Calculated properties

Compound; Space group; System; Method; Volume per atom [Å3/atom]; experiment
intermetallic K3NaAu8; P3m1, #156; -; PBE; 23.2; -
GeSi2O6; C222, #21; under uniaxial strain of +1% in the [001] direction; rigid-ion Morse (force field); 14.9; -
CSi7; Amm2, #38; -; GFN1-xTB (tight binding); 19.1; -
tantalum ruthenium nitride TaRuN2; P-6, #174; at 1.5 GPa; PBE; 11.1; -
hcp silver; P63/mmc, #194; -; EAM (force field); 17.2; volume 17.81 Å³/atom (diffraction)
Pb3Si5; C222; -; PBEsol; 21.4; -
aluminum nitride (AlN); -; under uniaxial strain of +0.8% in the [11-20] direction; PBEsol; 10.5; unstrained AlN (P63mc): volume 10.43 Å³/atom (diffraction)
Ga4NP2As; R3m, #160; -; PBE; 19.7; -